HSE06@PBE gives h-tungstia in P6/mmm, hexagonal a calculated E_gap of 2.18 eV. When WO3 (P6/mmm) is measured, the band gap is 2.81 eV (nanostructure, UV-vis diffuse reflectance).
EAM (force field) predicts that TiCoNi2Al2 in Amm2, orthorhombic (uniaxial strain ∥ [010]: -1.6%) has an average volume per atom of 13.6 Å^3/atom.
HSE06@PBE gives CaZn2CdO4 in Pm a calculated smallest valence-to-conduction band gap at the same k-point of 2.595 eV.
PBE gives HfFe2 in Fd-3m, cubic (FM state) (remark: doubtful: it includes the strain energy of another functional's geometry) a ΔHf of -0.32 eV/atom.
PBE gives CrTaS4 in Cmmm, orthorhombic (uniaxial strain ∥ [010]: -1.5%) an average DOS within approximately ±0.2 eV of the Fermi level of 0.381 states/eV per atom, a spin polarisation in the vicinity of the Fermi level of 46.84 % and a largest single-site spin moment (m_max) of 2.542 Bohr magnetons.
Stillinger-Weber (force field) gives Zn5S4Se in I-4m2 (-1.2% biaxial strain in the (001) plane) a total energy per atom referenced to zero strain of 1.773 meV per atom and an average in-plane stress (tensile positive) of -1.181 GPa.
LDA gives InAlAsBi in P3m1, trigonal a c33 of 102.0 GPa, a c44 of 18.61 GPa, a ν (Hill average) of 0.317, an isotropic aggregate VP of 3.572 km/s, a shear sound speed (polycrystalline) of 1.849 km/s and an elastic-constant Debye temperature TD of 200.6 K.
rev-vdW-DF2 predicts that La2RuAlO6 in P4/mmm has a magnetic moment per atom of 0.04 μB/atom.